Computed values

| formula | symmetry | functional | volume [Å³ per atom] | observed |
|---|---|---|---|---|
| LaPt2B2C | I4/mmm, no. 139 | r²SCAN | 13.5 | - |
| ZrSn3O8 | P2, no. 3 | r²SCAN | 12.0 | - |
| SrPd3H | Pm-3m, no. 221 | r²SCAN+rVV10 | 14.9 | - |
| SrCdZnF6 | Aea2, no. 41 | r²SCAN | 13.6 | - |
| Ba3RhAs | P3m1, no. 156 | r²SCAN | 35.8 | - |
| PrZrN2 | R-3m, no. 166 | r²SCAN | 14.4 | - |
| C49 TiSi2 | Cmcm, no. 63 | r²SCAN | 14.2 | TiSi2 (Fddd): volume 14.14 Å³/atom (diffraction) |
| Hf4CS | P-6m2, no. 187 | r²SCAN | 17.7 | - |
| YBi3(AsO4)4 | P-4, no. 81 | r²SCAN | 12.4 | - |
| UTiO5 | P2221, no. 17 | r²SCAN+rVV10 | 13.2 | - |
| Zr2CCl2 | R-3m, no. 166 | vdW-DF3-opt2 | 18.1 | - |
| Ir3Zn | Pm-3m | r²SCAN | 14.1 | - |
| LaBi2O4I | P4/mmm, no. 123 | HSE06+D3 | 18.5 | volume 19.32 Å³/atom (diffraction) |
| BaRh2 | Imma, no. 74 | r²SCAN | 22.3 | - |
| TiNb3WSb4 | Cm, no. 8 | GGA-PBE | 21.1 | - |
| Ba3In2N2 | Cmcm | r²SCAN+rVV10 | 29.1 | - |